DFT results

formula & space group & case & theory & remark & calculated band gap [eV] & observed \\
\hline
Al2MgS2Se2 & R-3m & -0.8% biaxial strain in the (0001) plane & SCAN & - & 2.8 & - \\
NaSbO2 & P4mm & +2% biaxial strain in the (110) plane, other dimensions held & DFT (PBEsol) & doubtful & 1.1 & - \\
TaVN2 & P4/mmm & - & DFT (PBEsol) & not the ground state; doubtful & 0.0 & - \\
ordered Cd0.5Zn0.5F2 & Cmmm & at 6 GPa & HSE06@PBE & - & 5.4 & - \\
Re3TiS4Te4 & R3m & - & DFT (PBE) & - & 0.0 & - \\
B4 MgS & - & -0.8% biaxial strain in the (0001) plane & GW (G₀W₀@PBE) & - & 5.2 & - \\
high quartz (SiO2) & - & - & HSE06@PBE & - & 7.4 & SiO2 (quartz, P3121): band gap = 9.0 eV (approximate) \\
Al4Ga2As3Sb3 & Cm & - & PBE+D3(BJ) & - & 0.4 & - \\
ordered Sn0.5Si0.5C & P-4m2 & - & B3LYP & - & 2.6 & - \\
AlGaB2N4 & P3m1 & at 2 GPa & revPBE+D3(BJ) & - & 0.0 & - \\
Hf3Al4C6 & R-3m & - & DFT (PBE) & - & 0.0 & - \\
GaAl2N3 & P3m1 & - & HSE06 hybrid DFT & - & 4.4 & GaAl2N3 (alloy, P63mc): band gap = 4.87 eV (film, optical transmittance and reflectance) \\
ordered Ge1.5Si1.5N4 & Pm & - & PBEsol+D3(BJ) & - & 3.3 & - \\
Sb2O3 & P-3m1 & - & RPBE & - & 0.5 & Sb2O3 (senarmontite, Fd-3m): band gap = 4.2 eV \\
Ti2BiAlO6 & P4/mmm & at 5 GPa & BLYP & - & 0.0 & - \\
CoRu3 & Imm2 & +1.5% uniaxial strain along [010] & DFT (PBEsol) & - & 0.0 & - \\